First-principles data

Calculations on RbKMg2P2 in P4mm with PBEsol+D3(BJ) yield a volume per atom of 24 A^3/atom.
Calculations on Sn3Ba2O8 in C2/m (+1.5% (001) biaxial strain) with vdW-DF3-opt1 yield a volume per atom of 16 A^3/atom.
Calculations on ordered Cs0.5Rb0.5KAuSb in Pm (-1% (001) biaxial strain) with r2SCAN meta-GGA yield a volume per atom of 37 A^3/atom.
Calculations on MgTe in P4_2/mnm (at 4 GPa) with DFT-LDA yield a volume per atom of 24 A^3/atom. In the lab, MgTe (P63mc) at ambient pressure shows a volume of 32.42 Å³/atom (diffraction).
With DFT (PBEsol), we obtain for SrCaPd2O6 in Amm2 a volume per atom of 12 A^3/atom.
With BEEF-vdW, we obtain for Cd3HgS2Te2 in R3m a volume per atom of 32 A^3/atom.
Calculations on CoAg2Ba2O2Se2 in I4/mmm with DFT (PBEsol) yield a volume per atom of 19 A^3/atom. Experiment gives it a volume of 19.85 Å³/atom (298 K, diffraction).
With MS-B86bl, we obtain for GaAu2Ba in R-3m a volume per atom of 26 A^3/atom.
Calculations on gamma-CuTi (+3% (110) biaxial strain) with optB88-vdW yield a volume per atom of 15 A^3/atom. In the lab, unstrained CuTi (P4/nmm) shows a volume of 14.22 Å³/atom (diffraction).
Calculations on NbSn3S8 in P-3m1 with DFT-LDA yield a volume per atom of 21 A^3/atom.
Calculations on Ge4Sn3C in Pm with r2SCAN+SOC yield a volume per atom of 24 A^3/atom.
With DFT-LDA, we obtain for fluorite-type CrO2 in Fm-3m a volume per atom of 8 A^3/atom. When CrO2 (P42/mnm) is measured, the volume is 9.50 Å³/atom (diffraction).